{"compound": "A15 trichromium silicide", "method": "MACE-MPA-0 (machine-learned potential)", "volume [Å³ per atom]": 11.4, "observed": "volume 11.81 Å³/atom (diffraction)"}
{"compound": "hexagonal manganese antimonide (MnSb)", "space_group": "P63/mmc", "method": "DFT (PBEsol)", "volume [Å³ per atom]": 18.8, "observed": "volume 21.26 Å³/atom (diffraction)"}
{"compound": "tetragonal TaMoGe2Si2", "space_group": "I41md", "method": "MACE-MPA-0 (machine-learned potential)", "volume [Å³ per atom]": 14.8}
{"compound": "cubic Na2BiNbO6", "space_group": "Fm-3m", "method": "revTPSS", "volume [Å³ per atom]": 13.6}